Crystal	Space group	System	Theory	Remark	Result	lab value
Mo$_{6}$PtAl	#115	+3% uniaxial strain along [100]	PBEsol	-	DOS near E$_{F}$ (about ±0.4 eV) 0.756 states/eV per atom; energy difference ΔE with respect to the unstrained lattice 16.20 meV atom⁻¹; uniaxial stress (+ tensile, − compressive) 11.32 GPa	-
MoC	#225	on the lattice of VC	r2SCAN	-	computed band gap 0.00 eV	unstrained MoC (NaCl type, Fm-3m): band gap 0 eV (a metal, no gap)
Cu$_{3}$TeS$_{3}$Cl	#160	-2.4% biaxial strain in the (10-10) plane	PBE	doubtful	shortest Cl–neighbor distance in the first coordination shell 2.442 Å	-
B1 NbC	-	-	PBEsol	without LO-TO splitting	highest-frequency Γ mode without LO–TO splitting 542 cm⁻¹	zone-centre TO phonon 17 THz (zone-centre optical mode, TO and LO not distinguished)
Ni$_{3}$SeO$_{6}$	#146	+0.5% biaxial strain in the (10-10) plane	PET-OMat-S (machine-learned potential)	not the ground state	energy difference ΔE with respect to the unstrained lattice 0.434 meV atom⁻¹; half-trace of the in-plane stress tensor (compression negative) 1.393 GPa	-
Cs5Fe3O6	I-42d	-	PBE+U	-	total magnetic moment per atom 0.21 μB per atom	-
IrAsI	-	two-dimensional (2D) nanosheet, -1.5% biaxial strain in its plane	PET-OMat-S (machine-learned potential)	-	energy difference ΔE with respect to the unstrained lattice 4.070 meV atom⁻¹; average in-plane stress (tensile positive) -1.014 N/m	-
InSn	#221	-	PBEsol+SOC	-	DOS near E$_{F}$ (about ±0.2 eV) 0.510 states/eV per atom; average electron speed at the Fermi level 13.01 10⁵ m/s	-
Hf$_{4}$CN$_{2}$	#67	at 5 GPa	PET-OMAD-S (machine-learned potential)	-	volume per atom 13.0 Å3/atom	-
Sn$_{3}$ZrPtS$_{7}$	#107	on the lattice of Pb3ZrPtS7	PBEsol	doubtful	DOS near E$_{F}$ (about ±0.4 eV) 0.260 states/eV per atom	-
LaRhGe$_{3}$	#107	-1% biaxial strain in the (001) plane	r2SCAN	-	volume per atom 19.6 Å3/atom	-
InAl$_{2}$P$_{3}$	#156	-1.2% biaxial strain in the (0001) plane	GW (G₀W₀@PBE)	-	computed min. direct gap 2.680 eV	-
NbW$_{3}$S$_{8}$	#25	+1.2% biaxial strain in the (010) plane	LDA	-	DOS near E$_{F}$ (about ±0.4 eV) 0.221 states/eV per atom	-
ordered Hf$_{0.25}$Zr$_{0.75}$O$_{2}$	#25	-	PBE	-	electron effective mass m* 0.85 mₑ	-
Na$_{2}$PtCrF$_{7}$	#9	-	PBE+U	-	volume per atom 14.1 Å3/atom	-
SmMn$_{2}$Si$_{2}$	#139	-3% biaxial strain in the (001) plane, other dimensions held	MACE-MPA-0 (machine-learned potential)	without LO-TO splitting	highest-frequency Γ mode without LO–TO splitting 373 cm⁻¹	-
2H-ZnS	-	-	PBE	-	volume per atom 20.2 Å3/atom	volume 19.81 Å³/atom (diffraction)
BaSrCa2Sn2	Pmn21	+5.4% shear strain between [001] and [100]	PBEsol	doubtful: the gap is so narrow that the bands may be inverted	electron effective mass m* 0.19 mₑ	-
perovskite CsCaF$_{3}$	-	-	WC	-	volume per atom 18.1 Å3/atom	-
CsCo2Ta3O10	P4/mmm	-	PBE+U	-	cell length a 3.957 Å; cell length c 15.24 Å	-
InAlO$_{3}$	#8	on the lattice of GaAlO3	PBEsol	-	average distance from each atom to its closest neighbor 1.845 Å; average distance from the In site to the atoms in its nearest-neighbour shell 2.046 Å	-
MgInAlO$_{4}$	#160	+1.5% uniaxial strain along [0001]	PBEsol	-	volume per atom 11.3 Å3/atom	-
Ta$_{7}$W	#229	-	PBE	-	computed band gap 0.00 eV	-
LiNbO3	Pna21	+1.2% biaxial strain in the (001) plane	MACE-MPA-0+D3(BJ) (machine-learned potential)	-	volume per atom 11.0 Å3/atom	unstrained LiNbO3 (R3c): volume 10.62 Å³/atom (diffraction)